Simulation summary

Task: estimate the LAK result for Ba2PtNiS6 (space group Fm-3m, No. 225) (at 1 GPa).
Answer: computed band gap 0.00 eV

Task: estimate the r2SCAN result for thortveitite-type indium disilicate.
Answer: volume 12.0 Å³ per atom
As measured, it has a volume of 11.89 Å³/atom (300 K, diffraction).

Task: estimate the r2SCAN+rVV10 result for WNb3S7Te (space group Pm, No. 6).
Answer: mean distance from the Nb site to its 6 nearest neighbours 2.491 Å

Task: estimate the PBEsol result for GaIn4AsSb4 (space group R3m, No. 160) (+1.5% uniaxial strain along [0001]).
Answer: density of states within about 0.2 eV of the Fermi level 0.079 states/eV per atom, energy relative to the unstrained cell 1.631 meV/atom and uniaxial stress, positive in tension 1.090 GPa

Q: What does PBEsol give for FrNa2LiCu2P2 (space group C2/m, No. 12) (at 2 GPa)?
A: The median energy of the optical transitions is 2.800 eV.

Q: What does PBEsol give for an atomically thin sheet of niobium disulphide (NbS2) (+1% uniaxial strain in its plane, at right angles to a shortest lattice vector)?
A: The work function is 5.34 eV.

Q: What does AM05 give for FeRu4In5 (space group P4/mmm, No. 123) (at 2.5 GPa)?
A: The net magnetic moment is 0.22 μB per atom.

Task: estimate the r2SCAN+rVV10 result for HfPt2Se6 (space group C2/m, No. 12).
Answer: lattice constant a 13.87 Å, lattice constant b 3.730 Å, lattice constant c 8.305 Å, density 8.352 g/cm³, mean distance to the nearest neighbour 2.537 Å and β of the conventional cell 105.3 °